Simulation summary

Compound & Symmetry & measured & Functional & Remark & Result \\
\hline
Sc2CN & R-3m & - & r2SCAN & the magnetic order is undecided & max. atomic moment 0.23 Bohr magnetons; spontaneous magnetization 0.08 T; Fermi-level spin polarization magnitude 0.00 %; ferromagnetic stabilization energy relative to the lowest competing magnetic order 2 meV per magnetic atom \\
FeTi6SbO16 & C2/m & - & r2SCAN & - & max. atomic moment 3.92 Bohr magnetons; spontaneous magnetization 0.00 T; ferromagnetic stabilization energy relative to the lowest competing magnetic order -3 meV per magnetic atom \\
Ni₄Co₃Fe & P4/mmm, #123 & - & r2SCAN & - & max. atomic moment 3.05 Bohr magnetons; spontaneous magnetization 1.52 T; Fermi-level spin polarization magnitude 52 %; ferromagnetic stabilization energy relative to the lowest competing magnetic order 62 meV per magnetic atom \\
ZrNb2Te6 & P-31m & - & r2SCAN+D4 & the magnetic order is undecided & max. atomic moment 0.41 Bohr magnetons; spontaneous magnetization 0.00 T; Fermi-level spin polarization magnitude 0.00 %; ferromagnetic stabilization energy relative to the lowest competing magnetic order -4 meV per magnetic atom \\
V2Cr2C3 & Cmcm & - & r2SCAN & the magnetic order is undecided & max. atomic moment 1.70 Bohr magnetons; spontaneous magnetization 0.00 T; Fermi-level spin polarization magnitude 0.00 % \\
Al₃Co₂Mn₅V₂ & I4̄m2, #119 & - & r2SCAN & - & max. atomic moment 3.45 Bohr magnetons; spontaneous magnetization 0.08 T; Fermi-level spin polarization magnitude 60 % \\
TiNb2Al & P42/mmc & - & r2SCAN & - & max. atomic moment 0.35 Bohr magnetons; spontaneous magnetization 0.00 T; Fermi-level spin polarization magnitude 0.00 %; ferromagnetic stabilization energy relative to the lowest competing magnetic order -4 meV per magnetic atom \\
NiCsO₂ & P1̄, #2 & - & r2SCAN+U & - & max. atomic moment 0.93 Bohr magnetons; spontaneous magnetization 0.00 T; ferromagnetic stabilization energy relative to the lowest competing magnetic order -17 meV per magnetic atom \\
OsFeCa₂O₆ & P2₁/m, #11 & - & r2SCAN+U & - & max. atomic moment 3.89 Bohr magnetons; spontaneous magnetization 0.00 T; ferromagnetic stabilization energy relative to the lowest competing magnetic order -169 meV per magnetic atom \\
V₆MgO₁₅ & Cm, #8 & - & r2SCAN & the magnetic order is undecided & max. atomic moment 0.47 Bohr magnetons; spontaneous magnetization 0.09 T; Fermi-level spin polarization magnitude 95 %; ferromagnetic stabilization energy relative to the lowest competing magnetic order 1 meV per magnetic atom \\
CuO & C2/c, #15 & CuO (monoclinic, C2/c): ordered moment = 0.6 μB (for Cu) & r2SCAN+U & - & max. atomic moment 0.64 Bohr magnetons; spontaneous magnetization 0.00 T; ferromagnetic stabilization energy relative to the lowest competing magnetic order -62 meV per magnetic atom \\
NiCo₂Fe₃Si₂ & P4̄m2, #115 & - & r2SCAN & - & max. atomic moment 2.99 Bohr magnetons; spontaneous magnetization 1.49 T; Fermi-level spin polarization magnitude 35 %; ferromagnetic stabilization energy relative to the lowest competing magnetic order 60 meV per magnetic atom \\
ScGdS₃ & Pnma, #62 & - & r2SCAN & the magnetic order is undecided & max. atomic moment 6.97 Bohr magnetons; spontaneous magnetization 0.00 T; ferromagnetic stabilization energy relative to the lowest competing magnetic order -1 meV per magnetic atom \\
Al₈Fe₃CoN₁₂ & P3m1, #156 & - & r2SCAN & - & max. atomic moment 3.18 Bohr magnetons; spontaneous magnetization 0.00 T; Fermi-level spin polarization magnitude 0.00 %; ferromagnetic stabilization energy relative to the lowest competing magnetic order -267 meV per magnetic atom \\
CrBeLuO₄ & Pnma, #62 & - & r2SCAN & - & max. atomic moment 2.43 Bohr magnetons; spontaneous magnetization 0.00 T; ferromagnetic stabilization energy relative to the lowest competing magnetic order -25 meV per magnetic atom \\
Ti₅B₁₂O₂₆ & C2, #5 & - & r2SCAN+U & the magnetic order is undecided & max. atomic moment 0.75 Bohr magnetons; spontaneous magnetization 0.07 T; ferromagnetic stabilization energy relative to the lowest competing magnetic order -4.3 meV per magnetic atom \\
Nb₂AcO₆ & P4/mmm, #123 & - & r2SCAN & the magnetic order is undecided & max. atomic moment 0.11 Bohr magnetons; spontaneous magnetization 0.04 T; Fermi-level spin polarization magnitude 52 % \\
double perovskite RuNiLa₂O₆ & - & - & r2SCAN & - & max. atomic moment 1.57 Bohr magnetons; ferromagnetic stabilization energy relative to the lowest competing magnetic order -10.8 meV per magnetic atom \\
Pd₃Fe₃Mn₂ & P4̄m2, #115 & - & r2SCAN & - & max. atomic moment 3.98 Bohr magnetons; spontaneous magnetization 1.91 T; Fermi-level spin polarization magnitude 45 %; ferromagnetic stabilization energy relative to the lowest competing magnetic order 7 meV per magnetic atom \\
CrGaF₆ & Imma, #74 & - & r2SCAN+U & - & max. atomic moment 2.41 Bohr magnetons; spontaneous magnetization 0.00 T; ferromagnetic stabilization energy relative to the lowest competing magnetic order -1 meV per magnetic atom \\
MnNiMgF₆ & Pmn2₁, #31 & - & r2SCAN+U & the magnetic order is undecided & max. atomic moment 4.25 Bohr magnetons; spontaneous magnetization 0.33 T; ferromagnetic stabilization energy relative to the lowest competing magnetic order -15 meV per magnetic atom \\
Fe₂NaAs₂ & I4/mmm, #139 & - & r2SCAN & - & max. atomic moment 2.88 Bohr magnetons; spontaneous magnetization 0.00 T; Fermi-level spin polarization magnitude 0.00 %; ferromagnetic stabilization energy relative to the lowest competing magnetic order -212 meV per magnetic atom \\
CuBa₂TeO₆ & P1̄, #2 & - & r2SCAN+U & - & max. atomic moment 0.69 Bohr magnetons; spontaneous magnetization 0.00 T; ferromagnetic stabilization energy relative to the lowest competing magnetic order -7.3 meV per magnetic atom \\
Fe₂O₃ & C2/m, #12 & Fe2O3 (α, corundum, R-3c): ordered moment = 5 μB (for Fe, approximate, neutron diffraction); Fe2O3 (γ (maghemite)): saturation magnetisation = 0.503 T (0 K) & r2SCAN+U & - & max. atomic moment 3.96 Bohr magnetons; spontaneous magnetization 0.53 T; ferromagnetic stabilization energy relative to the lowest competing magnetic order -271 meV per magnetic atom \\
Mo₂Cu₃O₉ & P1̄, #2 & Mo2Cu3O9 (monoclinic P2_1/m, P21/m): ordered moment = 0.57 μB (for Cu, 1.6 K, neutron powder diffraction) & r2SCAN+U & - & max. atomic moment 0.71 Bohr magnetons; spontaneous magnetization 0.00 T; ferromagnetic stabilization energy relative to the lowest competing magnetic order -9 meV per magnetic atom \\
Fe₃CrSi₄ & R3, #146 & - & r2SCAN & the magnetic order is undecided & max. atomic moment 1.87 Bohr magnetons; spontaneous magnetization 0.00 T; Fermi-level spin polarization magnitude 0.00 %; ferromagnetic stabilization energy relative to the lowest competing magnetic order -2 meV per magnetic atom \\
VTl₂O₃ & Pm, #6 & - & r2SCAN+U & the magnetic order is undecided & max. atomic moment 0.75 Bohr magnetons; spontaneous magnetization 0.10 T; ferromagnetic stabilization energy relative to the lowest competing magnetic order 1 meV per magnetic atom \\
Fe₂SrSi₂ & I4/mmm, #139 & - & r2SCAN & - & max. atomic moment 2.12 Bohr magnetons; spontaneous magnetization 0.00 T; Fermi-level spin polarization magnitude 0.00 %; ferromagnetic stabilization energy relative to the lowest competing magnetic order -32 meV per magnetic atom \\
IrZrY₂ & Pnma, #62 & - & r2SCAN & the magnetic order is undecided & max. atomic moment 0.06 Bohr magnetons; spontaneous magnetization 0.03 T; Fermi-level spin polarization magnitude 8 % \\
VCaO₃ & Pnma, #62 & - & r2SCAN+U & the magnetic order is undecided & max. atomic moment 0.72 Bohr magnetons; spontaneous magnetization 0.17 T; ferromagnetic stabilization energy relative to the lowest competing magnetic order 0.0 meV per magnetic atom \\
Au₃GdO₆ & P3̄, #147 & - & HSE06 & the magnetic order is undecided & max. atomic moment 6.90 Bohr magnetons; spontaneous magnetization 0.60 T; ferromagnetic stabilization energy relative to the lowest competing magnetic order 0.0 meV per magnetic atom \\
Cr3Al2Ge4 & Pmmn & - & r2SCAN & the magnetic order is undecided & max. atomic moment 2.41 Bohr magnetons; spontaneous magnetization 0.58 T; Fermi-level spin polarization magnitude 51 %; ferromagnetic stabilization energy relative to the lowest competing magnetic order 1 meV per magnetic atom \\